crystal  space group  functional  result  measured
In  R-3m  DFT-PBEsol  density 7.446 g/cm³; mean distance to the nearest neighbour 3.301 Å; lattice constant a 3.311 Å; lattice constant c 24.27 Å; shortest distance from In to another atom 3.297 Å  In (A6, I4/mmm): density 7.31 g/cm³ (298 K)
Pt5Pb  Cmmm  DFT-r2SCAN  density 19.81 g/cm³; mean distance to the nearest neighbour 2.800 Å; lattice constant a 4.145 Å; lattice constant b 12.10 Å; lattice constant c 3.956 Å; mean distance from the Pb site to its 12 nearest neighbours 2.875 Å  -
fergusonite NbLuO4  -  DFT-r2SCAN  density 7.745 g/cm³; mean distance to the nearest neighbour 1.945 Å; lattice constant a 7.014 Å; lattice constant b 10.83 Å; lattice constant c 5.054 Å; β of the conventional cell 132.2 °  a = 6.981, b = 10.827, c = 5.041 Å (single crystal, single-crystal X-ray diffraction, on the paper's own axes)
TlNa2SbSe4  I-42m  DFT-r2SCAN  density 4.635 g/cm³; mean distance to the nearest neighbour 2.715 Å; lattice constant a 7.627 Å; lattice constant c 8.473 Å; mean distance from the Sb site to its 4 nearest neighbours 2.489 Å  -
InCdTlCl6  P312  DFT-HSE06  density 3.787 g/cm³; mean distance to the nearest neighbour 2.630 Å; lattice constant a 6.754 Å; lattice constant c 7.153 Å; mean distance from the Cd site to its 6 nearest neighbours 2.645 Å  -
HfVAl  P4/nmm  DFT-PBEsol  density 8.424 g/cm³; mean distance to the nearest neighbour 2.654 Å; lattice constant a 3.688 Å; lattice constant c 7.432 Å; mean distance from the Al site to its 9 nearest neighbours 2.700 Å  -
ordered FrNaTe0.75Se0.25  I4mm  DFT-r2SCAN  density 4.977 g/cm³; mean distance to the nearest neighbour 3.350 Å; lattice constant a 7.485 Å; lattice constant c 17.22 Å; mean distance from Te to its 4 nearest neighbours 3.162 Å; mean distance from Se to its 4 nearest neighbours 2.991 Å  -
Al5CuCo  Cm  DFT-r2SCAN  density 4.385 g/cm³; mean distance to the nearest neighbour 2.532 Å; lattice constant a 8.766 Å; lattice constant b 2.787 Å; lattice constant c 7.992 Å; β of the conventional cell 93.12 °  -
Ti4CN3  Pmmm  DFT-r2SCAN  density 5.268 g/cm³; mean distance to the nearest neighbour 2.121 Å; lattice constant a 3.011 Å; lattice constant b 4.259 Å; lattice constant c 6.034 Å; mean distance from the Ti site to its 6 nearest neighbours 2.131 Å  -
ordered In0.25Al0.75P0.75Sb0.25  P3m1  DFT-r2SCAN  density 3.568 g/cm³; mean distance to the nearest neighbour 2.436 Å; lattice constant a 4.057 Å; lattice constant c 13.40 Å; mean distance from the In site to its 4 nearest neighbours 2.532 Å  -
La2Ti4Co3Ir  Amm2  DFT-r2SCAN  density 7.634 g/cm³; mean distance to the nearest neighbour 2.603 Å; lattice constant a 5.971 Å; lattice constant b 5.972 Å; lattice constant c 10.23 Å; mean distance from Ir to its 5 nearest neighbours 2.554 Å  -
Sn2SiC3  Imm2  DFT-r2SCAN  density 5.991 g/cm³; mean distance to the nearest neighbour 1.985 Å; lattice constant a 3.389 Å; lattice constant b 10.21 Å; lattice constant c 4.831 Å; mean distance from Si to its 4 nearest neighbours 1.924 Å  -
ordered InP0.75Sb0.25  P3m1  DFT-r2SCAN  density 5.002 g/cm³; mean distance to the nearest neighbour 2.591 Å; lattice constant a 4.277 Å; lattice constant c 14.12 Å; mean distance from the In site to its 4 nearest neighbours 2.632 Å  -
CdRh2Ba  R-3m  DFT-r2SCAN  density 7.420 g/cm³; mean distance to the nearest neighbour 2.733 Å; mean distance from Cd to its 6 nearest neighbours 2.690 Å  -
Mo2Ti2N3  C2/m  DFT-r2SCAN  density 7.257 g/cm³; mean distance to the nearest neighbour 2.080 Å; lattice constant a 9.876 Å; lattice constant b 2.938 Å; lattice constant c 5.319 Å; β of the conventional cell 102.2 °  -
Cd3BeTe4  Pmm2  DFT-r2SCAN  density 5.611 g/cm³; mean distance to the nearest neighbour 2.651 Å; lattice constant a 4.443 Å; lattice constant b 8.949 Å; lattice constant c 6.376 Å; mean distance from the Be site to its 4 nearest neighbours 2.515 Å  -
Ca3GeO  Imma  DFT-HSE06  density 3.301 g/cm³; mean distance to the nearest neighbour 2.517 Å; lattice constant a 6.666 Å; lattice constant b 9.429 Å; lattice constant c 6.686 Å; mean distance from Ge to its 12 nearest neighbours 3.339 Å  a = 6.69, b = 9.45, c = 6.69 Å (powder X-ray diffraction, on the paper's own axes)
ordered CsHgBrI1.5Cl0.5  Pm  DFT-r2SCAN  density 4.542 g/cm³; mean distance to the nearest neighbour 2.820 Å; lattice constant a 8.074 Å; lattice constant b 6.779 Å; lattice constant c 8.754 Å; β of the conventional cell 108.5 °  -
ordered Ba2Si0.5Ge0.5O2Se2  Pm  DFT-r2SCAN  density 5.174 g/cm³; mean distance to the nearest neighbour 2.186 Å; lattice constant a 6.766 Å; lattice constant b 6.294 Å; lattice constant c 8.144 Å; β of the conventional cell 107.6 °  -
ordered In0.25Al0.25Ga0.5Sb  Amm2  DFT-HSE06  density 5.225 g/cm³; mean distance to the nearest neighbour 2.683 Å; lattice constant a 4.419 Å; lattice constant b 8.834 Å; lattice constant c 12.51 Å; mean distance from the Sb site to its 4 nearest neighbours 2.707 Å  -
P3O4Br  P4/mmm  DFT-r2SCAN  density 3.954 g/cm³; mean distance to the nearest neighbour 2.104 Å; lattice constant a 3.448 Å; lattice constant c 8.365 Å; mean distance from the P site to its first shell of neighbours 2.046 Å  -
AgCNSe  Pnnm  DFT-HSE06  density 3.658 g/cm³; mean distance to the nearest neighbour 1.590 Å; lattice constant a 7.470 Å; lattice constant b 11.60 Å; lattice constant c 4.458 Å; mean distance from the Se site to its first shell of neighbours 1.814 Å  -
HgCdBeTe3  P3m1  DFT-PBEsol  density 6.477 g/cm³; mean distance to the nearest neighbour 2.620 Å; lattice constant a 4.384 Å; lattice constant c 10.86 Å; mean distance from the Te site to its first shell of neighbours 2.678 Å  -
Bi2BaO4  Cmcm  DFT-HSE06  density 8.509 g/cm³; mean distance to the nearest neighbour 2.373 Å; lattice constant a 3.531 Å; lattice constant b 11.77 Å; lattice constant c 11.63 Å; mean distance from the Bi site to its 6 nearest neighbours 2.414 Å  -
GaRb2AgF6  P-3m1  DFT-r2SCAN  density 4.087 g/cm³; mean distance to the nearest neighbour 2.155 Å; lattice constant a 5.992 Å; lattice constant c 6.043 Å; mean distance from the Rb site to its 9 nearest neighbours 2.968 Å  -
TaB2  P63/mmc  DFT-r2SCAN  density 11.52 g/cm³; mean distance to the nearest neighbour 1.955 Å; lattice constant a 3.043 Å; lattice constant c 14.57 Å; mean distance from the Ta site to its 10 nearest neighbours 2.411 Å  TaB2 (hexagonal, P6/mmm): density 12.54 g/cm³ (theoretical density)
HfB  Cmcm  DFT-r2SCAN  density 12.22 g/cm³; mean distance to the nearest neighbour 2.208 Å; lattice constant a 3.503 Å; lattice constant b 9.121 Å; lattice constant c 3.221 Å; mean distance from the Hf site to its 7 nearest neighbours 2.544 Å  HfB (cubic, Fm-3m): density 12.8 g/cm³
GaCoMn2  P4mm  DFT-r2SCAN  density 7.668 g/cm³; mean distance to the nearest neighbour 2.524 Å; lattice constant a 2.982 Å; lattice constant c 5.810 Å; mean distance from the Ga site to its 14 nearest neighbours 2.726 Å  -
CaHfP  P4/nmm  DFT-r2SCAN  density 6.394 g/cm³; mean distance to the nearest neighbour 2.871 Å; lattice constant a 4.089 Å; lattice constant c 7.753 Å; mean distance from the Hf site to its 8 nearest neighbours 2.849 Å  -
In3Ga2As4Bi  R3m  DFT-r2SCAN  density 5.891 g/cm³; mean distance to the nearest neighbour 2.568 Å; lattice constant a 4.273 Å; lattice constant c 53.08 Å; mean distance from the Bi site to its 4 nearest neighbours 2.833 Å  -
PN  C2/m  rev-vdW-DF2  density 1.849 g/cm³; mean distance to the nearest neighbour 1.692 Å; lattice constant a 5.732 Å; lattice constant b 3.303 Å; β of the conventional cell 107.3 °; mean distance from the P site to its 3 nearest neighbours 2.279 Å  -
BiGa2Rh4V4Sb  I-4  DFT-HSE06  density 8.752 g/cm³; mean distance to the nearest neighbour 2.480 Å; lattice constant a 5.906 Å; lattice constant c 11.81 Å; mean distance from the V site to its 10 nearest neighbours 2.796 Å  -